Calculated properties

## SrAg2Sn2 (space group Pmmn, #59)
DFT-HSE06 results
volume: 25.8 Å³/atom
measured: SrAg2Sn2 (I4/mmm): volume = 25.58 Å³/atom (diffraction)

## Cs2CuRhF6 (space group Fm-3m, #225)
LDA+U results
volume: 14.4 Å³/atom

## Ba2Cu4Sn3Bi (space group P-4m2, #115)
DFT-HSE06 results
volume: 24.4 Å³/atom

## Sn2Pb2SSe3 (space group P3m1, #156)
DFT-r2SCAN results
volume: 34.6 Å³/atom